Computed values

Task: estimate the r2SCANh result for Na2Zn3(SeO3)4 (C2/c).
Answer: theoretical least direct gap 5.09 eV

Q: What does optB86b-vdW give for LaCoGe3 (I4mm)?
A: The lattice constant a is 4.339 Å and the lattice constant c is 9.844 Å.
As measured, LaCoGe3 (I4mm) has a = 4.35, c = 9.868 Å (diffraction).